Within r²SCAN, trigonal Na₂Se (space group P3̄m1) (remark: doubtful) is found to have a cell volume per atom of 29 A^3/atom. When Na2Se (Fm-3m) is measured, the volume is 26.31 Å³/atom (diffraction).
Within GGA-PBEsol, rhombohedral Zn₅STe₄ (space group R3m) (+2.25% shear, axes [112̄0] and [0001]) is found to have an E_strained − E_unstrained of 0.903 meV/atom and a shearing stress of 0.492 GPa.
Within SOGGA, ZnPdCu2 (space group P4/mmm) is found to have a DOS near EF (about ±0.4 eV) of 0.229 states/eV per atom and a highest Γ-point phonon frequency of the simulation cell of 259.5 cm⁻¹.
tetragonal CaSnTe₂ (space group P4/mmm) was studied in SG4 (remark: doubtful: the cell and its end members may not have kept one structure), where its SnTe–CaTe mixing energy (Fm3̄m endmembers as reference) equals 23.39 meV/atom.